CuIn5Po8 in P-42m; r²SCAN+rVV10; crystallographic density D_x 7.44 g/cm^3; E_hull (compound itself excluded from the hull) 12 meV per atom
Hf4V2O11 in C2/m; DFT-PBE; volume per atom 13 A^3/atom
WSeS in Pnma; DFT-HSE06; calculated minimum direct energy gap 1.92 eV; vs experimental value: WSeS (alloy, P63/mmc): optical gap 1.77 eV (1 layer, micro-photoluminescence peak)
TlErS2 in R-3m; DFT-PBE; volume per atom 26 A^3/atom; vs experimental value: volume 25.41 Å³/atom (diffraction)
KOH·2H2O in Amm2; r²SCAN+rVV10; volume per atom 11 A^3/atom
ZnAl2GeN4 in Cmc21; DFT-r2SCAN; magnetic moment per atom 0.0 μB/atom
TaW2Tc in I-4; DFT-r2SCAN; magnetic moment per atom 0.0 μB/atom
K2FeP2O7 in P-421m; r²SCAN+U; crystallographic density D_x 2.82 g/cm^3
elpasolite-type K2NaGaF6 in Fm-3m; r²SCAN0; calculated minimum direct energy gap 10.22 eV; crystallographic density D_x 3.47 g/cm^3; E_hull (compound itself excluded from the hull) -43 meV per atom
KCo2S2 in I4/mmm; DFT-PBE; magnetic moment per atom 0.4 μB/atom
CaFe2As2 in I4/mmm; r²SCAN+rVV10; crystallographic density D_x 5.49 g/cm^3; crystal binding energy relative to isolated atoms 4.22 eV/atom; Fermi-level density of states 0.12 per eV per atom
Cu2MnP2O7 in C2/c; r²SCAN+U; crystallographic density D_x 4.10 g/cm^3; E_hull (compound itself excluded from the hull) 119 meV per atom
Hf2Nb3BC4 in Cmcm; DFT-r2SCAN; magnetic moment per atom 0.0 μB/atom
CaMoO3 in Pnma, no spin; DFT-r2SCAN; formation energy per atom -2.6 eV/atom; vs experimental value: CaMoO3 (Pnma): formation enthalpy -296 kcal/mol (298 K)
Heusler Co2FeGe in Fm-3m; DFT-r2SCAN; volume per atom 12 A^3/atom
Cs2HgI4 in Fd-3m; r²SCAN+rVV10; magnetic moment per atom 0.0 μB/atom
Ti2Co in I4/mcm; DFT-r2SCAN; crystallographic density D_x 5.82 g/cm^3; crystal binding energy relative to isolated atoms 4.87 eV/atom; Fermi-level density of states 1.137 per eV per atom
La4C2I5 in Immm; r²SCAN+rVV10; magnetic moment per atom 0.0 μB/atom
NiTh2N3 in Immm; DFT-r2SCAN; volume per atom 14 A^3/atom
Re2AsO6 in C2/c; DFT-r2SCAN; calculated E_g 0.0 eV
InCrO3 in R-3; r²SCAN+U; crystallographic density D_x 6.36 g/cm^3; E_hull (compound itself excluded from the hull) 42 meV per atom
Fe3CoP8 in P2/m; DFT-r2SCAN; volume per atom 13 A^3/atom
BaEr6Ir2Po2 in Imm2, element: F; the filling of voids (a learned potential's choice of filling); fluorine atoms accommodated per host formula unit 2
PrThSbTe in F-43m, no spin; r²SCAN+rVV10 (remark: 4f levels left out); calculated E_g 0.0 eV